Relaxed structures from a DFT study of Ir on Ba's site in BaTiO3 (R3m)

They can include metastable forms and reference structures, such as a clean host or a free molecule. Learned potentials proposed many of the starting structures, and made any amorphous part.

A periodic cell (11 Ba, 1 Ir, 36 O and 12 Ti atoms, charge +1), relaxed in DD-RSH-CAM with forces of up to 0.25 eV/Å left:
60
Lattice="-5.6797 6.5584 -4.6628 2.8399 8.198 4.6628 5.6797 6.5584 -4.6628" pbc="T T T"
Ba 0.041 9.834 -6.962
O 2.898 9.762 -6.859
O -1.448 12.289 -6.9
O 1.361 12.296 -6.853
O -0.03 14.743 -6.86
O -2.838 9.807 -6.85
Ti -0.046 13.11 -6.044
Ti -2.677 8.28 -5.883
Ba 2.831 11.506 -4.683
Ba 0.041 16.407 -4.679
O -1.558 8.947 -4.568
O 1.325 9.011 -4.565
O -0.043 11.382 -4.561
O 4.236 13.938 -4.555
O 2.863 16.357 -4.558
O 2.777 6.494 -4.528
O 4.097 9.091 -4.463
O 1.485 13.976 -4.543
Ti 5.522 9.725 -3.636
Ti 2.856 14.737 -3.635
Ti 0.111 9.908 -3.505
Ba -2.903 8.2 -2.374
Ba 0.045 13.12 -2.361
O -1.35 15.612 -2.376
O -1.433 5.826 -2.264
Ba 2.79 8.172 -2.318
O 1.4 10.644 -2.305
Ba 5.758 13.113 -2.31
O 1.327 5.782 -2.178
O -0.03 8.175 -2.202
O -1.44 10.742 -2.207
O 4.226 10.662 -2.208
O -4.106 10.764 -2.208
O 2.864 13.063 -2.228
O 1.442 15.603 -2.199
O 4.446 15.574 -2.218
O -2.69 13.315 -1.947
Ti -0.07 6.578 -1.299
Ti -2.778 11.47 -1.18
Ti 2.964 11.525 -1.233
Ti 5.721 16.397 -1.198
Ir -2.326 15.051 -0.816
O -0.405 14.658 -0.055
O 1.108 2.17 -0.047
Ba 2.82 4.918 0.002
Ba 0.018 9.836 -0.009
Ba 2.888 14.752 -0.002
O -0.015 4.75 0.118
O 4.2 7.356 0.078
O 2.793 9.799 0.083
O 4.228 12.271 0.057
O 7.025 12.274 0.133
O 1.302 12.404 0.099
O 1.456 7.388 0.212
O -1.388 12.147 0.21
Ti 2.875 8.207 1.014
Ti -0.113 13.079 1.038
Ti 5.798 13.167 1.063
Ba 2.845 11.528 2.287
O 1.658 9.039 2.726

A periodic cell (11 Ba, 1 Ir, 36 O and 12 Ti atoms, net moment 1 μB), relaxed in DD-RSH-CAM with forces of up to 0.13 eV/Å left:
60
Lattice="-5.6797 6.5584 -4.6628 2.8399 8.198 4.6628 5.6797 6.5584 -4.6628" pbc="T T T"
O 1.438 12.303 -6.853
O 2.842 9.773 -6.84
O -2.845 9.882 -6.822
Ba -0.057 9.877 -6.827
O -0.005 14.789 -6.846
O -1.41 12.341 -6.706
O 1.529 17.366 -6.737
Ti 2.711 8.268 -5.799
Ti -0.132 13.127 -5.81
Ti -3.079 8.222 -5.685
Ba -0.052 6.581 -4.585
O 1.48 8.939 -4.597
Ba 2.738 11.477 -4.569
O 3.039 6.503 -4.532
O -2.815 6.582 -4.537
O -4.238 9.074 -4.541
O -1.385 9.075 -4.477
O 4.255 9.073 -4.527
O 0.023 11.477 -4.503
O -1.39 13.985 -4.527
O 1.479 14.015 -4.502
O 2.876 16.411 -4.501
O 1.565 18.862 -4.354
Ti -3.071 5.079 -3.465
Ti 5.485 9.672 -3.443
Ti -0.176 9.871 -3.372
Ti 2.674 14.873 -3.428
Ti 2.686 4.857 -3.331
Ba 5.389 12.968 -2.479
O 1.46 5.752 -2.298
Ba 2.761 8.181 -2.274
O 4.31 10.589 -2.287
Ba -0.101 3.281 -2.221
O -1.416 5.773 -2.249
Ba -2.93 8.248 -2.216
O 0.01 8.201 -2.234
O -1.372 10.661 -2.208
O 1.458 10.657 -2.175
O 2.813 13.054 -2.194
Ba -0.038 13.175 -2.245
O 4.345 15.545 -2.197
O 1.504 15.58 -2.241
O -1.299 15.684 -2.222
O -2.707 13.18 -2.144
Ti -0.2 6.537 -1.14
Ti 2.646 11.525 -1.107
Ti -2.927 11.554 -1.007
Ir 7.479 14.032 -0.796
O -0.002 4.962 0.005
O -1.387 7.366 0
Ba 2.746 4.953 0.133
Ba -0.05 9.84 0.099
O 2.855 9.829 0.14
Ba 5.624 9.879 0.077
O 1.479 12.275 0.068
O 1.513 7.442 0.189
O -1.31 12.293 0.168
O 4.365 12.324 0.156
Ti 2.801 8.265 1.135
O 1.575 9.027 2.524

A periodic cell (11 Ba, 1 Ir, 36 O and 12 Ti atoms, charge -1), relaxed in DD-RSH-CAM with forces of up to 0.15 eV/Å left:
60
Lattice="-5.6797 6.5584 -4.6628 2.8399 8.198 4.6628 5.6797 6.5584 -4.6628" pbc="T T T"
O 1.46 12.293 -6.856
O 0.012 14.791 -6.85
O 2.847 9.742 -6.825
O -2.839 9.86 -6.795
Ba -0.052 9.89 -6.836
O 1.527 17.368 -6.755
O -1.408 12.336 -6.697
Ti 2.713 8.25 -5.775
Ti -0.145 13.134 -5.775
Ti -3.054 8.27 -5.726
Ba -0.054 6.582 -4.593
O 1.481 8.946 -4.593
Ba 2.751 11.476 -4.573
O -1.354 13.979 -4.551
O 2.978 6.539 -4.451
O -2.807 6.57 -4.53
O -4.238 9.082 -4.535
O -1.378 9.069 -4.483
O 4.265 9.066 -4.525
O 0.039 11.481 -4.51
O 1.483 14.008 -4.5
O 2.862 16.396 -4.472
O 1.513 18.864 -4.339
Ti -3.07 5.096 -3.478
Ti 2.709 4.934 -3.386
Ti 5.504 9.655 -3.441
Ti -0.169 9.879 -3.371
Ti 2.685 14.894 -3.441
Ba 5.373 12.951 -2.493
O -1.414 5.766 -2.257
O 1.446 5.752 -2.277
O 4.3 10.575 -2.276
Ba -0.092 3.282 -2.228
O 0.015 8.192 -2.236
Ba 2.77 8.185 -2.249
Ba -2.929 8.268 -2.218
O 1.457 10.639 -2.173
O -1.349 10.655 -2.232
O 2.802 13.026 -2.175
O -2.627 13.186 -2.202
Ba -0.016 13.187 -2.238
O 4.337 15.531 -2.187
O 1.497 15.579 -2.227
O -1.293 15.691 -2.23
Ti -0.191 6.532 -1.157
Ti 2.652 11.506 -1.1
Ti -2.95 11.674 -1.034
Ir 7.392 13.955 -0.868
O -0.013 4.962 -0.009
O -1.394 7.373 -0.008
Ba 2.741 4.953 0.13
Ba -0.064 9.846 0.103
Ba 5.627 9.894 0.073
O 1.473 12.258 0.076
O 1.521 7.436 0.195
O 2.857 9.819 0.159
O -1.324 12.281 0.165
O 4.358 12.332 0.168
Ti 2.779 8.247 1.198
O 1.559 9.01 2.515

A periodic cell (11 Ba, 1 Ir, 36 O and 12 Ti atoms, charge +3, net moment 2 μB), relaxed in DD-RSH-CAM:
60
Lattice="-5.6797 6.5584 -4.6628 2.8399 8.198 4.6628 5.6797 6.5584 -4.6628" pbc="T T T"
Ba 0.01 9.856 -6.962
O 2.89 9.812 -6.892
O -2.833 9.85 -6.902
O 1.36 12.287 -6.86
O -0.009 14.748 -6.899
Ti -0.033 13.136 -6.074
Ti -2.659 8.357 -5.921
Ti 2.677 8.229 -5.689
Ba 2.806 11.53 -4.657
Ba 0.07 16.423 -4.709
Ba -0.012 6.537 -4.646
O -1.601 8.94 -4.581
O 1.355 8.966 -4.633
O -0.05 11.351 -4.556
O -1.429 13.9 -4.633
O 4.235 13.95 -4.552
O 1.493 13.987 -4.553
O 2.859 16.378 -4.589
O 2.751 6.54 -4.548
O 4.073 9.128 -4.46
Ti 5.469 9.769 -3.626
Ti 2.858 14.714 -3.632
Ti 0.048 9.968 -3.413
Ba 0.009 3.37 -2.373
Ba -2.909 8.171 -2.382
Ba 0.097 13.092 -2.352
O -1.357 15.614 -2.377
O 4.228 5.747 -2.275
O -1.444 5.812 -2.276
Ba 2.769 8.186 -2.314
O 1.38 10.615 -2.332
Ba 5.77 13.116 -2.302
O 1.323 5.785 -2.189
O -0.034 8.161 -2.221
O -1.401 10.701 -2.231
O 4.248 10.665 -2.217
O -4.075 10.781 -2.199
O 2.867 13.072 -2.238
O 1.411 15.612 -2.209
O 4.453 15.599 -2.224
O -2.591 13.371 -1.941
Ti -0.081 6.562 -1.318
Ti 3.009 11.556 -1.194
Ti -2.759 11.388 -1.129
Ir -2.291 15.054 -0.858
O 1.071 2.141 -0.125
O -0.609 14.634 -0.107
Ba 2.807 4.921 0.003
Ba 0.039 9.781 0.016
O 4.215 12.271 0.021
O -0.011 4.764 0.114
O 2.819 9.779 0.104
O 7.042 12.328 0.108
O 1.304 12.388 0.098
O 1.488 7.379 0.236
O -1.384 12.106 0.21
Ti 2.947 8.155 0.938
Ti 5.838 13.206 1.076
Ti -0.093 12.887 1.172
O 1.809 9.007 2.972

A periodic cell (11 Ba, 1 Ir, 36 O and 12 Ti atoms, charge +5, net moment 2 μB), relaxed in DD-RSH-CAM with forces of up to 0.15 eV/Å left:
60
Lattice="-5.6797 6.5584 -4.6628 2.8399 8.198 4.6628 5.6797 6.5584 -4.6628" pbc="T T T"
O 0.227 14.396 -7.482
Ba 0.034 9.783 -6.918
O 2.892 9.79 -6.934
O 1.425 17.183 -6.854
O 1.433 12.054 -6.812
Ti -2.672 8.392 -5.869
Ti 0.133 12.907 -5.682
O 4.571 8.597 -4.808
O -1.453 8.967 -4.698
O 1.331 13.851 -4.75
O 2.684 6.511 -4.629
Ba -0.04 6.6 -4.641
Ir -5.163 7.363 -4.627
O -4.2 9.082 -4.63
Ba -2.785 11.512 -4.624
O -0.01 11.455 -4.588
Ba 2.915 11.454 -4.569
O -1.421 13.957 -4.568
O 4.247 13.964 -4.585
Ba -0.036 16.329 -4.631
O 2.462 20.605 -4.614
O 1.44 9.048 -4.539
O 2.761 16.351 -4.536
O -3.376 6.602 -4.43
Ti 2.968 14.844 -3.495
Ti -3.051 4.737 -3.359
Ti 0.246 9.804 -3.421
Ti 5.796 10.071 -3.418
Ti 2.674 5.127 -3.3
O 4.383 10.447 -2.374
O 0.005 17.989 -2.395
Ba -0.037 3.307 -2.331
O 4.113 5.635 -2.32
O 1.373 5.735 -2.263
Ba -2.798 8.171 -2.28
O 0.026 8.165 -2.263
Ba 2.967 8.203 -2.309
O -1.405 10.597 -2.278
O 1.419 10.608 -2.295
O 2.843 13.023 -2.259
Ba 5.678 13.105 -2.278
Ba 0.002 13.162 -2.253
O 4.155 15.537 -2.299
O -1.373 5.801 -2.213
O -2.82 12.929 -2.233
O 1.244 15.517 -2.241
Ti -2.598 11.405 -1.303
Ti -0.112 6.623 -1.209
Ti 5.82 16.19 -1.186
Ti 2.819 11.666 -1.036
Ba 0.072 9.812 0.024
O 4.289 12.232 -0.011
O 1.466 12.33 0.021
O 0.02 4.894 0.095
O 1.471 7.347 0.062
O -1.358 12.124 0.111
O 2.855 9.739 0.17
Ti 2.76 8.132 1.033
O 1.206 8.896 2.298
O 3.865 9.024 2.879

A periodic cell (11 Ba, 1 Ir, 36 O and 12 Ti atoms, charge +4, net moment 3 μB), relaxed in DD-RSH-CAM with forces of up to 0.11 eV/Å left:
60
Lattice="-5.6797 6.5584 -4.6628 2.8399 8.198 4.6628 5.6797 6.5584 -4.6628" pbc="T T T"
O 0.205 14.374 -7.349
Ba 0.037 9.786 -6.917
O 2.892 9.791 -6.944
O 1.449 12.048 -6.808
O 1.42 17.166 -6.827
Ti -2.708 8.381 -5.887
Ti 0.207 12.955 -5.825
O 4.577 8.59 -4.775
O 1.343 13.856 -4.76
O -1.46 8.953 -4.723
O 2.683 6.506 -4.612
Ba -0.049 6.618 -4.633
Ir -5.164 7.351 -4.624
O -4.18 9.084 -4.619
O -0.009 11.442 -4.599
Ba -2.784 11.52 -4.627
Ba 2.932 11.463 -4.583
O 4.241 13.966 -4.572
Ba -0.045 16.332 -4.638
O 2.446 20.573 -4.619
O 1.444 9.055 -4.55
O 2.763 16.349 -4.528
O -3.371 6.565 -4.418
Ti 0.237 9.888 -3.48
Ti 2.957 14.852 -3.503
Ti 5.792 10.026 -3.392
Ti 2.697 5.132 -3.282
O 4.364 10.457 -2.35
O 0.008 17.983 -2.418
Ba -0.03 3.304 -2.305
O 4.097 5.634 -2.269
O 1.38 5.723 -2.256
Ba -2.787 8.169 -2.315
Ba 2.958 8.215 -2.295
O -1.403 10.574 -2.289
O 1.407 10.622 -2.303
O -2.82 12.884 -2.269
Ba 5.689 13.101 -2.287
Ba -0.012 13.176 -2.301
O 1.243 15.509 -2.257
O 4.145 15.538 -2.288
O -1.358 5.799 -2.196
O 0.031 8.144 -2.244
O 2.838 13.006 -2.245
Ti -2.602 11.403 -1.323
Ti -0.089 6.65 -1.206
Ti 5.814 16.2 -1.169
Ti 2.825 11.659 -1.037
Ba 0.083 9.796 0.014
O 4.265 12.234 -0.016
O 1.425 12.361 0.044
O 0.021 4.853 0.135
O 1.459 7.353 0.086
O -1.354 12.108 0.093
O 4.221 7.465 0.15
O 2.825 9.78 0.169
Ti 2.789 8.169 1.065
Ti -0.16 12.912 1.226
O 1.187 8.91 2.321
O 3.89 9.012 2.808

A periodic cell (12 Ba, 36 O and 12 Ti atoms), relaxed in DD-RSH-CAM with forces of up to 0.20 eV/Å left:
60
Lattice="-5.6797 6.5584 -4.6628 2.8399 8.198 4.6628 5.6797 6.5584 -4.6628" pbc="T T T"
O -2.826 9.799 -6.869
O 2.852 9.8 -6.871
O -1.376 12.316 -6.866
O 1.382 12.314 -6.859
O 0.005 14.702 -6.865
O 1.475 17.245 -6.863
Ti 0.005 13.102 -5.939
Ba 2.846 11.449 -4.651
Ba 0.007 16.366 -4.655
Ba -2.833 11.452 -4.649
O 2.848 16.414 -4.584
O -2.827 6.516 -4.535
O 2.857 6.523 -4.538
O -4.298 9.039 -4.532
O -1.377 9.036 -4.532
O 1.386 9.037 -4.533
O 4.309 9.033 -4.539
O 0.004 11.424 -4.53
O 1.47 13.957 -4.537
O 4.226 13.959 -4.542
O 1.397 18.888 -4.543
Ti 0.009 9.819 -3.607
Ti 5.681 9.823 -3.607
Ti 2.848 14.642 -3.546
Ba -2.833 8.171 -2.324
Ba 2.85 8.179 -2.323
Ba 0.01 13.09 -2.32
O 2.848 13.144 -2.258
Ba 5.683 13.097 -2.318
O -2.833 13.155 -2.26
Ba 2.854 18.016 -2.344
O -1.367 5.752 -2.2
O 1.391 5.761 -2.204
O 0.009 8.15 -2.201
O -1.457 10.684 -2.203
O 1.472 10.684 -2.208
O 4.23 10.688 -2.214
O -1.367 15.609 -2.213
O 1.39 15.61 -2.212
O 4.314 15.61 -2.212
Ti 0.013 6.544 -1.277
Ti 0.018 16.392 -1.274
Ti 5.694 16.391 -1.277
Ti -2.834 11.361 -1.193
Ti 2.85 11.36 -1.207
Ba 0.007 9.813 0.01
Ba -2.823 14.741 -0.009
Ba 2.853 14.742 -0.013
O 0.007 4.869 0.13
O 1.469 7.404 0.124
O 4.223 7.407 0.122
O 2.85 9.876 0.058
O -1.365 12.33 0.125
O 1.393 12.332 0.116
O 4.325 12.332 0.123
Ti 2.847 8.076 1.131
Ti 0.019 13.111 1.054
Ti 5.702 13.116 1.056
Ba 2.856 11.457 2.31
O 1.394 9.055 2.446

A periodic cell (11 Ba, 1 Ir, 36 O and 12 Ti atoms, charge +4, net moment 3 μB), relaxed in HSE06 with forces of up to 0.11 eV/Å left:
60
Lattice="-5.6797 6.5584 -4.6628 2.8399 8.198 4.6628 5.6797 6.5584 -4.6628" pbc="T T T"
O 0.203 14.387 -7.359
Ba 0.04 9.796 -6.933
O 2.898 9.799 -6.939
O 1.449 12.061 -6.802
O 1.402 17.171 -6.829
Ti -2.697 8.37 -5.876
Ti 0.188 12.961 -5.811
O 4.573 8.601 -4.769
O -1.448 8.948 -4.714
O 1.34 13.867 -4.749
O 2.685 6.51 -4.608
Ba -0.04 6.602 -4.634
Ir -5.164 7.345 -4.624
O -4.184 9.091 -4.628
O 1.454 9.055 -4.559
O -0.015 11.439 -4.594
Ba -2.792 11.51 -4.618
Ba 2.917 11.473 -4.584
O 4.242 13.966 -4.585
Ba -0.041 16.334 -4.635
O 2.448 20.565 -4.606
O 2.745 16.367 -4.527
O -3.371 6.584 -4.429
Ti 0.237 9.875 -3.479
Ti 2.945 14.852 -3.492
Ti 5.772 10.027 -3.394
Ti 2.719 5.122 -3.275
O 4.341 10.468 -2.351
O 0.028 17.98 -2.421
Ba -0.019 3.294 -2.312
O 1.386 5.706 -2.264
O 0.035 8.141 -2.257
Ba -2.796 8.174 -2.305
Ba 2.949 8.212 -2.29
O -1.414 10.568 -2.28
O 1.403 10.621 -2.298
O -2.821 12.89 -2.281
O 2.839 13.015 -2.258
Ba 5.696 13.109 -2.287
Ba -0.014 13.165 -2.294
O 1.248 15.494 -2.251
O 4.136 15.542 -2.288
O 4.107 5.645 -2.247
O -1.37 5.792 -2.22
Ti -2.609 11.412 -1.311
Ti -0.098 6.641 -1.206
Ti 5.825 16.198 -1.146
Ti 2.837 11.652 -1.043
Ba 0.075 9.792 0.018
O 4.288 12.229 -0.027
O 1.439 12.361 0.044
O 0.003 4.86 0.122
O 1.461 7.347 0.076
O 4.232 7.455 0.131
O -1.338 12.112 0.094
O 2.828 9.781 0.157
Ti 2.798 8.166 1.068
Ti -0.142 12.91 1.245
O 1.187 8.912 2.317
O 3.875 9 2.795

A periodic cell (11 Ba, 1 Ir, 36 O and 12 Ti atoms, charge +1), relaxed in HSE06 with forces of up to 0.11 eV/Å left:
60
Lattice="-5.6797 6.5584 -4.6628 2.8399 8.198 4.6628 5.6797 6.5584 -4.6628" pbc="T T T"
Ba 0.003 9.882 -7.01
O 1.415 12.299 -6.853
O -0.002 14.754 -6.888
O -1.424 12.3 -6.849
O 1.452 17.216 -6.824
Ti -0.01 13.126 -6.037
Ba 2.853 11.454 -4.685
O -4.254 9.088 -4.554
O -1.391 9.059 -4.577
O 1.392 9.054 -4.579
O 4.266 9.084 -4.551
O 1.483 14.02 -4.555
O 4.204 14.004 -4.555
O -2.699 6.613 -4.469
O 2.7 6.616 -4.467
O -0.005 11.442 -4.533
O 2.851 16.52 -4.538
Ti 5.688 9.746 -3.643
Ti -0.009 9.837 -3.629
Ti 2.839 14.656 -3.534
O -2.834 13.043 -2.384
Ba 0.008 13.097 -2.371
Ba 5.667 13.075 -2.363
Ba -0.01 3.266 -2.308
Ba -2.853 8.18 -2.321
Ba 2.849 8.224 -2.341
O 2.832 13.121 -2.263
O -0.028 17.885 -2.252
O 5.7 17.878 -2.26
O -1.396 5.736 -2.206
O 1.397 5.738 -2.204
O -0.002 8.14 -2.236
O -1.435 10.648 -2.194
O 1.467 10.681 -2.192
O 4.189 10.692 -2.16
O 1.339 15.576 -2.214
O 4.338 15.568 -2.214
O -1.529 15.375 -1.942
Ti 0.005 6.539 -1.285
Ti 2.833 11.457 -1.253
Ti -2.837 11.307 -1.207
Ti 0.003 16.377 -1.205
Ti 5.663 16.38 -1.208
Ir -2.842 14.164 -0.82
O -1.529 12.686 -0.051
Ba 2.822 4.9 -0.018
Ba 0.002 9.825 -0.005
Ba 5.675 9.839 0.01
O 7.21 12.687 -0.047
Ba 2.839 14.763 -0.013
O 0.003 4.898 0.127
O 1.439 7.457 0.092
O 4.234 7.474 0.088
O 1.308 12.356 0.105
O 4.36 12.36 0.114
O 2.827 9.868 0.189
Ti 2.838 8.193 1.016
Ti -0.007 13.26 1.04
Ti 5.679 13.267 1.043
O 1.522 8.807 2.72

A periodic cell (11 Ba, 1 Ir, 36 O and 12 Ti atoms, charge +1), relaxed in r2SCAN with forces of up to 0.24 eV/Å left:
60
Lattice="-5.6797 6.5584 -4.6628 2.8399 8.198 4.6628 5.6797 6.5584 -4.6628" pbc="T T T"
Ba 0.026 9.836 -6.957
O -2.842 9.827 -6.869
O 2.879 9.781 -6.892
O -1.438 12.288 -6.914
O 1.391 12.285 -6.876
O -0.017 14.76 -6.862
Ti -0.007 13.114 -5.983
Ti -2.69 8.277 -5.854
Ti 2.85 8.199 -5.822
Ba 2.832 11.499 -4.655
Ba 0.023 16.407 -4.656
Ba 0.025 6.552 -4.644
O -1.525 8.956 -4.575
O 1.361 9.001 -4.591
O -0.04 11.415 -4.589
O 4.238 13.935 -4.572
O 1.449 13.957 -4.568
O 2.84 16.369 -4.579
O 1.361 18.824 -4.558
O 2.781 6.522 -4.547
O 4.134 9.097 -4.491
Ti 5.558 9.77 -3.589
Ti 2.847 14.724 -3.582
Ti 0.096 9.91 -3.477
Ba -2.887 8.186 -2.359
O -1.353 15.615 -2.386
Ba -0.005 3.326 -2.342
O -1.435 5.796 -2.288
Ba 2.82 8.186 -2.309
O 1.386 10.638 -2.31
O -4.165 10.722 -2.258
Ba 0.036 13.109 -2.342
Ba 5.74 13.122 -2.285
O 1.369 5.771 -2.21
O -0.02 8.181 -2.227
O -1.448 10.716 -2.244
O 4.233 10.664 -2.226
O 2.853 13.09 -2.245
O 1.441 15.588 -2.221
O 4.4 15.572 -2.246
O -2.717 13.313 -1.959
Ti -0.046 6.561 -1.266
Ti -2.814 11.453 -1.161
Ti 2.952 11.534 -1.164
Ir -2.323 15.054 -0.806
O 1.158 2.182 -0.042
Ba 2.826 4.912 0.016
Ba 0.008 9.822 0.006
O -0.375 14.674 -0.046
O -0.001 4.818 0.094
O 4.198 7.351 0.076
O 2.785 9.812 0.076
O 4.221 12.274 0.05
O 1.339 12.366 0.066
O 1.426 7.377 0.179
O -1.396 12.151 0.162
Ti 2.853 8.194 1.043
Ti -0.097 13.056 1.079
Ti 5.814 13.181 1.113
O 1.647 9.022 2.718

A periodic cell (11 Ba, 1 Ir, 36 O and 12 Ti atoms, charge +1), relaxed in DD-RSH-CAM with forces of up to 0.11 eV/Å left:
60
Lattice="-5.6797 6.5584 -4.6628 2.8399 8.198 4.6628 5.6797 6.5584 -4.6628" pbc="T T T"
Ba 0 9.874 -7.009
O -1.421 12.307 -6.859
O 1.41 12.305 -6.858
O 0 14.745 -6.889
O 1.465 17.219 -6.824
Ti -0.013 13.128 -6.047
Ba 2.853 11.452 -4.69
O -1.389 9.055 -4.571
O 1.384 9.052 -4.573
O 1.491 14.021 -4.551
O -2.703 6.623 -4.472
O 2.699 6.622 -4.47
O -4.258 9.084 -4.549
O 4.272 9.083 -4.547
O -0.005 11.427 -4.535
O 4.201 14.002 -4.546
O 2.854 16.527 -4.543
Ti 5.691 9.74 -3.648
Ti -0.013 9.833 -3.632
Ti 2.841 14.65 -3.527
O -2.833 13.046 -2.378
Ba 0.008 13.097 -2.38
Ba 5.672 13.069 -2.367
Ba -0.005 3.272 -2.313
Ba -2.848 8.184 -2.313
Ba 2.847 8.231 -2.344
O 2.832 13.119 -2.264
O -1.394 5.747 -2.206
O 1.393 5.748 -2.207
O -0.003 8.132 -2.226
O -1.439 10.651 -2.191
O 1.467 10.685 -2.19
O 4.18 10.698 -2.158
O 1.332 15.576 -2.21
O 4.339 15.565 -2.208
O -0.029 17.873 -2.241
O 5.703 17.867 -2.241
O -1.528 15.373 -1.95
Ti 0.007 6.54 -1.286
Ti 2.828 11.455 -1.259
Ti -2.834 11.31 -1.207
Ti 0 16.375 -1.201
Ti 5.669 16.373 -1.204
O -1.526 12.697 -0.052
Ba 2.825 4.897 -0.028
Ba 0.001 9.827 0.003
Ba 5.678 9.841 0.005
O 7.207 12.697 -0.047
Ba 2.836 14.764 -0.017
O 0.004 4.88 0.131
O 1.444 7.456 0.093
O 4.228 7.474 0.084
O 1.296 12.366 0.11
O 4.37 12.37 0.116
O 2.826 9.86 0.186
Ti 2.84 8.187 1.015
Ti -0.012 13.277 1.032
Ti 5.682 13.279 1.034
O 1.521 8.807 2.715
Ir 2.837 7.612 3.839

A periodic cell (11 Ba, 1 Ir, 36 O and 12 Ti atoms, charge +4, atomic moments summing to 0.9 μB), relaxed in r2SCAN with forces of up to 0.15 eV/Å left:
60
Lattice="-5.6797 6.5584 -4.6628 2.8399 8.198 4.6628 5.6797 6.5584 -4.6628" pbc="T T T"
O 1.236 12.575 -7.348
Ba 0.028 9.944 -7.001
O 2.721 9.936 -6.991
O 1.395 17.171 -6.929
Ti 2.882 8.459 -5.892
Ti -2.653 8.209 -5.777
Ti -0.064 13.319 -5.824
O 4.12 9.138 -4.651
O 1.332 13.906 -4.722
Ir -4.799 6.579 -4.601
O -2.769 6.588 -4.589
Ba 0.025 6.595 -4.627
O 4.817 6.572 -4.622
O 1.423 8.923 -4.62
O -1.486 9.028 -4.63
O 0.04 11.394 -4.638
Ba -2.839 11.495 -4.597
Ba 2.832 11.588 -4.586
O 4.218 13.948 -4.56
Ba -0.002 16.39 -4.631
O -4.478 8.643 -4.47
O 2.884 16.408 -4.527
Ti -2.662 4.929 -3.459
Ti 5.611 9.863 -3.467
Ti 0.057 9.964 -3.474
Ti 2.985 14.872 -3.48
Ti 2.901 4.701 -3.326
Ba 0.008 13.123 -2.351
O -1.48 5.72 -2.264
O 4.101 5.692 -2.27
O 1.375 5.774 -2.321
O -0.039 8.136 -2.252
Ba 2.819 8.235 -2.305
O 1.408 10.634 -2.279
O -1.422 10.709 -2.265
O 4.213 10.695 -2.261
Ba 5.67 13.146 -2.299
O 1.34 15.611 -2.267
Ba 0.02 3.222 -2.243
O 2.728 3.218 -2.236
Ba -2.818 8.277 -2.233
O 5.499 8.27 -2.167
O 2.791 13.091 -2.218
O 4.229 15.56 -2.226
O -1.594 15.345 -1.843
Ti 0.068 6.618 -1.218
Ti -2.933 11.593 -1.241
Ti 2.919 11.572 -1.176
O -1.574 12.73 -0.051
O 1.384 7.405 0.048
Ba 0.006 9.862 -0.029
O 0.045 4.808 0.089
O 4.197 7.366 0.12
O 6.979 12.217 0.082
O 1.358 12.3 0.09
O 4.244 12.396 0.053
O 2.883 9.792 0.185
Ti 2.737 8.191 1.157
O 2.692 6.475 2.311
O 1.279 9.085 2.375
